orthorhombic AgInSeTe (No. 24), -2.4% biaxial strain in the (001) plane by PBE (remark: doubtful: the gap is so narrow that the bands may be crossed or inverted) → theoretical smallest direct gap 0.024 eV
trigonal Hf<sub>3</sub>S<sub>4</sub>Se<sub>2</sub> (No. 164), +2% biaxial strain in the (0001) plane, other dimensions held by HSE06 → theoretical smallest direct gap 1.858 eV
monoclinic HfSiO<sub>4</sub> (No. 3) by HSEsol → theoretical smallest direct gap 6.372 eV
trigonal In<sub>2</sub>Al<sub>5</sub>BN<sub>8</sub> (No. 156), at 3 GPa by PBE → theoretical smallest direct gap 0.944 eV
Cd2In2O5 (P-3m1), at 4 GPa by PBE0@PBE → theoretical smallest direct gap 2.440 eV
GaAlNP (Pmc21), +0.75% biaxial strain in the (001) plane by HSE06@PBE → theoretical smallest direct gap 1.094 eV
Mg2STe (P63mc) by HSE06 → theoretical smallest direct gap 2.377 eV
monoclinic Sc<sub>2</sub>O<sub>3</sub> (No. 12) by LDA → theoretical smallest direct gap 4.319 eV; vs measured: Sc2O3 (Ia-3): band gap 5.7 eV
trigonal GeSi<sub>5</sub> (No. 156) by GW (G₀W₀@PBEsol) → theoretical smallest direct gap 1.911 eV
vacancy-ordered double perovskite Rb<sub>2</sub>TeCl<sub>6</sub> (No. 225) by PBEsol → theoretical smallest direct gap 2.696 eV
antifluorite K<sub>2</sub>Te by PBEsol → theoretical smallest direct gap 2.090 eV
monoclinic TiGeSi<sub>4</sub>N<sub>8</sub> (No. 6) by r2SCAN → theoretical smallest direct gap 2.560 eV
tetragonal ordered Hf<sub>0.25</sub>Zr<sub>0.75</sub>O<sub>2</sub> (No. 121) by r2SCAN → theoretical smallest direct gap 4.754 eV
trigonal PbSi<sub>7</sub>C<sub>8</sub> (No. 156) by HSE06@PBE → theoretical smallest direct gap 1.543 eV
tetragonal ordered InAs<sub>0.5</sub>Sb<sub>0.5</sub> (No. 115) by HSE06 → theoretical smallest direct gap 0.226 eV; vs measured: InAs0.5Sb0.5 (alloy, zinc blende, F-43m): band gap 0.11 eV (film, 5 K, magneto-infrared transmission)
tetragonal ZnGeO<sub>2</sub> (No. 129) by PBEsol → theoretical smallest direct gap 2.006 eV
AgI-IV by HSE06 → theoretical smallest direct gap 1.956 eV; vs measured: AgI (P63mc): band gap 2.8 eV
rhombohedral ordered In<sub>0.5</sub>Al<sub>0.5</sub>N (No. 160), at 6 GPa by GLLB-SC → theoretical smallest direct gap 2.002 eV; vs measured: In0.5Al0.5N (alloy, wurtzite, P63mc): optical gap 2.56 eV (film, sputtered on sapphire, degenerate n-type 10^20-10^21 cm-3, Burstein-Moss shifted)
BN, sheet, +2.4% uniaxial strain along a shortest lattice vector, other dimensions held by LDA → theoretical smallest direct gap 4.531 eV
trigonal Zn<sub>3</sub>S<sub>2</sub>Te (No. 156) by HSE06 → theoretical smallest direct gap 1.168 eV
rhombohedral ordered KCl<sub>0.5</sub>Br<sub>0.5</sub> (No. 166), +0.75% biaxial strain in the (0001) plane by HSE06@PBE → theoretical smallest direct gap 5.817 eV
2H-CuInO<sub>2</sub> (No. 194), -1.2% biaxial strain in the (0001) plane by r²SCAN+rVV10 → theoretical smallest direct gap 1.230 eV
rhombohedral ordered ZnS<sub>0.5</sub>Se<sub>0.5</sub> (No. 160) by LDA → theoretical smallest direct gap 1.601 eV
rhombohedral Li<sub>7</sub>VO<sub>6</sub> (No. 146) by HSE06 → theoretical smallest direct gap 3.172 eV
monoclinic SnSi<sub>2</sub>O<sub>6</sub> (No. 5), -1.5% uniaxial strain along [100], other dimensions held by PBE → theoretical smallest direct gap 3.432 eV
tetragonal YAlO<sub>3</sub> (No. 140) by HSE06@PBE → theoretical smallest direct gap 5.566 eV
SnO, 2D sheet by MS2 → theoretical smallest direct gap 3.413 eV
orthorhombic ordered Ge<sub>0.25</sub>Si<sub>0.75</sub>O<sub>2</sub> (No. 65), +1.6% biaxial strain in the (001) plane, other dimensions held by LDA → theoretical smallest direct gap 3.453 eV
Na2GeO2 (P212121), on the lattice of Na2SnO2 by PBEsol → theoretical smallest direct gap 2.580 eV
SnGe3C4 (P3m1) by PBEsol → theoretical smallest direct gap 2.132 eV
orthorhombic SnSO<sub>4</sub> (No. 62), at 6 GPa by HSE06@PBE → theoretical smallest direct gap 5.043 eV
tetragonal Ba<sub>2</sub>SnZrO<sub>6</sub> (No. 123) by HSE06 → theoretical smallest direct gap 4.203 eV; vs measured: BaZr0.5Sn0.5O3 (alloy, Pm-3m): band gap 4.2 eV (UV-vis diffuse reflectance at room temperature)